{"compound": "LaScTa2O8", "space_group": "C2, #5", "system": "(100) in-plane biaxial strain of -2%", "method": "RS-DDH", "computed minimum vertical band gap [eV]": 5.877}
{"compound": "CuInGa4Te8", "space_group": "P-42m", "method": "PBEsol", "V/N [A^3/atom]": 30.0}
{"compound": "Hf3VC4", "space_group": "Pm-3m", "method": "LDA", "enthalpy of formation [eV atom⁻¹]": -0.76}
{"compound": "Bi2Se3", "space_group": "P21/m, #11", "system": "(100) in-plane biaxial strain of -4.5%", "method": "PET-MAD-S 1.6 (machine-learned potential)", "strain energy per atom [meV/atom]": 24.01, "average in-plane normal stress (+ tensile, − compressive) [GPa]": -2.687}
{"compound": "InGaN2", "space_group": "R-3m", "system": "at 3 GPa", "method": "r2SCAN", "directionally averaged lattice thermal conductivity κ_L at 300 K [W m⁻¹ K⁻¹]": 7.961, "basal-plane (⊥ c) lattice thermal conductivity at T = 300 K [W m⁻¹ K⁻¹]": 7.378, "κ_L along the c axis at 300 K [W m⁻¹ K⁻¹]": 9.129, "directionally averaged lattice thermal conductivity at 300 K without isotope scattering [W m⁻¹ K⁻¹]": 7.982}
{"compound": "AgAlGeSe2S2", "space_group": "C2, #5", "method": "r2SCAN+D3(BJ)", "remark": "doubtful: it includes the strain energy of another functional's geometry", "E_mix (ref. AgAlGeSe4 and AgAlGeS4, both I-4) [meV/atom]": 3.082}
{"compound": "CdSnS2", "space_group": "P4/mmm", "method": "PBEsol", "enthalpy of formation [eV atom⁻¹]": -0.49}
{"compound": "GeBi4Te7", "space_group": "P-3m1, #164", "system": "-1.6% [11-20] uniaxial strain", "measured": "unstrained GeBi4Te7 (P-3m1): band gap 0.21 eV (powder, temperature dependence of resistivity in the intrinsic region)", "method": "HSE06", "computed minimum vertical band gap [eV]": 0.958}
{"compound": "YTiN2", "space_group": "R-3m, #166", "method": "PBEsol", "intrinsic resistivity at 300 K [uOhm cm]": 17.3}
{"compound": "YLuSbTe", "space_group": "C2/m, #12", "method": "PBEsol", "V/N [A^3/atom]": 27.6}
{"compound": "ZrMoNi2Ge4", "space_group": "P4mm, #99", "method": "r2SCAN+rVV10", "density of states within about 0.2 eV of the Fermi energy [states/eV per atom]": 0.480, "spin polarisation in the vicinity of the Fermi level [%]": -35.23, "highest spin moment of any atom [Bohr magnetons]": 0.385}
{"compound": "LaCu4In", "space_group": "F-43m, #216", "method": "PBEsol", "bulk modulus B_0 [GPa]": 106}
{"compound": "CsMgH2F", "space_group": "P4/mmm, #123", "method": "SOGGA", "lowest ω_opt(Γ) (< 0 if imaginary) [cm-1]": 162.4, "mean high-frequency relative permittivity": 3.605, "n_avg (long-wavelength limit, mean over directions)": 1.899, "n_e − n_o": -0.078}
{"compound": "ZrHfAg", "space_group": "P4/nmm", "method": "HSE06", "lowest ω_opt(Γ) (< 0 if imaginary) [cm-1]": 67.48}
{"compound": "SrNi3ZnAl", "space_group": "P2/m, #10", "method": "PBEsol", "computed E_g [eV]": 0.00}
{"compound": "LuIn2AuO6", "space_group": "P-1, #2", "method": "PBEsol", "remark": "without LO-TO splitting", "highest optical phonon frequency at Γ [cm-1]": 629}